Calculated properties

When the Pd2Ga(100) surface (Pnma) is calculated with DFT (r2SCAN), the surface energy is 1.52 J/m². We ran Boltzmann equation in r2SCAN on trimagnesium diantimonide (I41/acd) (temperature: 300) and found that its average lattice thermal conductivity at 300 K from the Boltzmann transport equation with r2SCAN is 2.76 W/mK, its worst-direction phonon thermal conductivity k_ph at 300 K (Boltzmann transport, r2SCAN) is 2.48 W/mK, its r2SCAN Boltzmann-transport lattice thermal conductivity anisotropy (highest/lowest direction) at 300 K is 1.17, its r2SCAN average phonon linewidth-to-frequency ratio at 300 K is 1.6 % and its off-diagonal share of κ_lat at 300 K with the r2SCAN meta-GGA is 11 %. In experiments on Mg3Sb2 (P-3m1), the thermal conductivity is 2.08 W/(m K) (295 K). We ran DFT (r2SCAN) on the Hf2Zr2CuAu(131) surface (Cmmm) and found that its surface energy is 1.74 J/m². When SiSeS (I-42d) is calculated with DFT (r2SCAN), the V/N is 48.8 Å³/atom. When Hf3Ti5N10 (C2/m) (double counting: following, bands: r2scan, kelvin: 600, wavelength: 5000) is calculated with r2SCAN+DMFT at 600 K with no U on the anions, the PM-phase bandgap E_g in the DMFT calculation of optical spectra is 0.0 eV, the R(5000 nm) from DMFT is 83 %, the absorption coefficient at a wavelength of 5000 nm from dynamical mean-field theory is 25.8 per μm, the DMFT optical conductivity integrated up to 0.5 eV, normalized to the band-structure value is 96 %, the solar absorptance α_s of a planar surface (DMFT) is 67 % and the visible light transmittance of a 10 nm metal film (DMFT) is 64 %. When ZrNbN (P4/nmm) (spin-orbit: if heavy) is calculated with isotropic Eliashberg theory in r2SCAN, the isotropic Migdal–Eliashberg critical temperature is 7.9 K. When YScMg2 (R-3m) is calculated with DFT (r2SCAN) (remark: the magnetic order is undecided), the maximum on-site magnetic moment is 0.23 μB, the volume magnetization μ_0M is 0.00 T, the magnitude of the spin polarization at the Fermi level is 0.00 % and the energy of the lowest non-ferromagnetic order relative to the ferromagnetic state is -1 meV per magnetic atom. When CsPt2As3 (R-3m) is calculated with DFT (r2SCAN), the modulus of rigidity (G) is 8 GPa and the elastic modulus is 23 GPa.